Computed values

ordered Na0.75Li0.25S (Amm2, no. 38) by SevenNet-0 (machine-learned potential) (remark: doubtful: it relaxed to a cell whose proportions differ from the given one's by over 8%) => E_f -0.80 eV per atom
hcp Mg (P63/mmc), +3% biaxial strain in the (0001) plane by PBEsol (remark: doubtful: the k-mesh, or the interpolation on it, may be too coarse) => mean atomic volume 23.4 Å^3/atom; vs measured: unstrained Mg (P63/mmc): volume = 23.24 Å³/atom (diffraction)